{"compound": "monoclinic AlNbO4", "space_group": "C2/m", "system": "(100) surface, 17.4 Å film", "method": "DFT (PBEsol)", "surface energy [J/m^2]": 1.48}
{"compound": "alpha-quartz SiO2", "space_group": "P3221", "method": "RPBE", "theoretical band-gap energy [eV]": 5.96, "measured": "band gap 8.9 eV (hexagonal, direct)"}
{"compound": "LiB2C4", "space_group": "Cmmm", "system": "neutral C-on-B antisite, 28-atom cell", "method": "PBE+D3(BJ)", "DOS near EF (about ±0.4 eV) [states/eV per atom]": 0.151}
{"compound": "ordered Sc0.25In0.5Al0.25N", "system": "slab model of the (010) surface, ca. 8 Å thick, in the ordered crystal's own setting, outermost N sites occupied by As", "method": "HSEsol", "ionization energy [eV]": 6.11}
{"compound": "ordered GaTe0.5Se0.5", "space_group": "R3m", "system": "2D form, 3 layers thick", "method": "PBE+D3(BJ)", "nearest-neighbor distance averaged over all atoms [angstrom]": 2.514, "thickness t measured between outermost atomic centres [angstrom]": 21.14, "average spacing between neighboring layers [angstrom]": 8.122}
{"compound": "In", "space_group": "P63/mmc", "system": "(10-10) surface plane, 5.7 Å thick film", "method": "DFT (PBEsol)", "nearest-neighbor distance averaged over all atoms [angstrom]": 3.206, "film thickness (nucleus to nucleus) [angstrom]": 3.996, "min. internuclear distance [angstrom]": 3.197}
{"compound": "PdNiGe", "space_group": "P4/nmm", "system": "Co substitutional on Ni, x_Co = 25%", "method": "MS2", "DOS near EF (about ±0.4 eV) [states/eV per atom]": 0.243}
{"compound": "GeSi2N4", "space_group": "P21/m", "system": "neutral N vacancy (site 3 of 4), 28-atom cell, from the pure elements", "method": "SCAN", "remark": "doubtful: it includes the strain energy of another functional's geometry", "formation energy [eV]": 5.05}
{"compound": "zinc blende Si0.5Ge0.5", "space_group": "F-43m", "method": "DFT (PBE)", "volume per atom [Å³/atom]": 22.1}
{"compound": "ordered TiSi0.75Ge0.25", "space_group": "Fmmm", "system": "As substitutional on Si (next to 2 Ge, 2 Si and 8 Ti), x_As = 8.33%", "method": "AM05", "DOS near EF (about ±0.4 eV) [states/eV per atom]": 0.656}
{"compound": "InGa2P2As", "space_group": "Cm", "system": "(010) surface plane, 6.0 Å thick film", "method": "HSE06@PBE", "ionization energy [eV]": 5.65}
{"compound": "fcc Au", "system": "(111) surface plane, 11.7 Å thick film", "method": "DFT (PBE)", "vacuum work function [eV]": 5.33, "measured": "work function 5.31 eV (fcc, (111) face)"}
{"compound": "ordered CdS0.2Te0.8", "space_group": "R3m", "system": "(11-20) surface plane, 4.5 Å thick film", "method": "DFT (PBE)", "ionization energy [eV]": 5.06}
{"compound": "Ca6N2SbAs", "space_group": "Fm-3m", "method": "DFT (PBEsol)", "formation energy [eV atom⁻¹]": -1.15}
{"compound": "ordered Ga0.4Al0.6P0.8As0.2", "space_group": "Cm", "method": "DFT (PBEsol)", "theoretical smallest direct gap [eV]": 1.834}
{"compound": "ordered Mg0.5Zn0.5O", "space_group": "I41/amd", "method": "rigid-ion Morse (force field)", "volume per atom [Å³/atom]": 9.3}
{"compound": "VF2", "space_group": "P42/mnm", "system": "(001) surface, 8.2 Å film", "method": "LDA+U", "net magnetic moment μ [Bohr magnetons per atom]": 1.00}
{"compound": "Ca2AgSi", "system": "slab model of the (010) surface, ca. 8 Å thick, in the ordered crystal's own setting, outermost Ag sites occupied by Cd", "method": "PBE+rVV10L", "theoretical band-gap energy [eV]": 0.00}
{"compound": "ordered YRe2Si0.5Ge0.5C", "space_group": "Amm2", "method": "DFT (PBEsol)", "ρ_calc [g/cm³]": 11.20, "nearest-neighbor distance averaged over all atoms [angstrom]": 2.195, "lattice parameter along the a axis [angstrom]": 7.317, "lattice parameter b [angstrom]": 3.935, "cell parameter along the c axis [angstrom]": 10.79, "average distance from Si to its 6 nearest neighbors [angstrom]": 2.464}
{"compound": "FeCo2Ni3Pd2", "space_group": "Pm", "method": "EAM (force field)", "volume per atom [Å³/atom]": 12.2}
{"compound": "tellurantimony (Sb2Te3)", "system": "2D form, 2 layers thick", "method": "PBE+D3(BJ)", "conduction band minimum below the vacuum level [eV]": 4.25}
{"compound": "RhCo2", "space_group": "P-3m1", "system": "(10-10) surface plane, 4.5 Å thick film", "method": "DFT (PBE)", "net magnetic moment μ [Bohr magnetons per atom]": 1.50}
{"compound": "LiAgTa2O6", "space_group": "R3", "system": "Ti substituting for Ta (site 1 of 2), 1 in 8", "method": "DFT (PBEsol)", "lattice parameter along the a axis [angstrom]": 5.319, "cell parameter along the c axis [angstrom]": 13.84, "mean dopant-site bond length (CN = 6) [angstrom]": 1.985, "relative change in mean atomic volume [%]": -1.022}
{"compound": "ordered W0.25Mo0.75", "space_group": "P4/mmm", "system": "(110) surface plane, 9.0 Å thick film", "method": "DFT (PBE)", "nearest-neighbor distance averaged over all atoms [angstrom]": 2.667, "film thickness (nucleus to nucleus) [angstrom]": 6.581, "min. internuclear distance [angstrom]": 2.655}
{"compound": "HgTe", "space_group": "F-43m", "method": "PBE+D3(BJ)", "remark": "doubtful", "modulus of rigidity (Hill average) [GPa]": 5.10, "Hill-averaged Young's modulus [GPa]": 14.79, "c11 [GPa]": 50.54, "c44 [GPa]": 11.70, "polycrystalline transverse sound velocity [km/s]": 0.797, "Debye temperature ΘD from the average sound velocity [K]": 83.53, "measured": "shear modulus 14.6 GPa (290 K, Hill average from single-crystal stiffnesses), Young's modulus 39.4 GPa (290 K, Hill average from single-crystal stiffnesses), C11 53.6 GPa (zinc blende, 300 K), C44 22.2 GPa, Debye temperature 142 K (zinc blende, from elastic constants)"}
{"compound": "hcp Ni", "space_group": "P63/mmc", "system": "(0001) surface plane, 16.1 Å thick film", "method": "EAM (force field)", "surface energy [J/m^2]": 1.75, "measured": "Ni (Fm-3m): mean surface energy 1.73 J/m²"}
{"compound": "In3Ga3Sb2As4", "space_group": "Cm", "system": "(010) surface plane, 19.2 Å thick film", "method": "DFT (r2SCAN)", "ionization energy [eV]": 4.74}
{"compound": "Sb2Se2Te", "space_group": "R3m", "method": "HSE03", "remark": "doubtful: the step to a band edge, which was taken from another method's bands, may not hold here", "theoretical band-gap energy [eV]": 0.24}
{"compound": "orthorhombic GeSe", "method": "HSE06@PBE", "theoretical smallest direct gap [eV]": 1.322, "measured": "smallest direct gap 1.21 eV (orthorhombic layered, 300 K, photoreflectance)"}
{"compound": "C40 NbSi2", "space_group": "P6222", "system": "(0001) surface, 10.9 Å film", "method": "PW91", "vacuum work function [eV]": 4.09, "measured": "NbSi2 (P6222): work function 4.19 eV (298 K)"}
{"compound": "Cr2C", "space_group": "P-3m1", "system": "(10-10) surface, 9.7 Å film", "method": "DFT (PBEsol)", "remark": "doubtful", "DOS near EF (about ±0.2 eV) [states/eV per atom]": 0.905}
{"compound": "Cd2MgS3", "space_group": "P3m1", "system": "(11-20) surface plane, 6.1 Å thick film", "method": "TPSS", "remark": "doubtful: it includes the strain energy of another functional's geometry", "surface energy [J/m^2]": 0.44}